At the DFT-r2SCAN level, IrCr2SbO8 [Cmmm] (remark: doubtful) shows a volume of 10.5 Å³ per atom. At the DFT-r2SCAN level, FeB4 [Pnnm] (-1.5% equibiaxial strain in (001)) shows a volume of 7.0 Å³ per atom. When unstrained FeB4 (Pnnm) is measured, the volume is 7.28 Å³/atom (diffraction).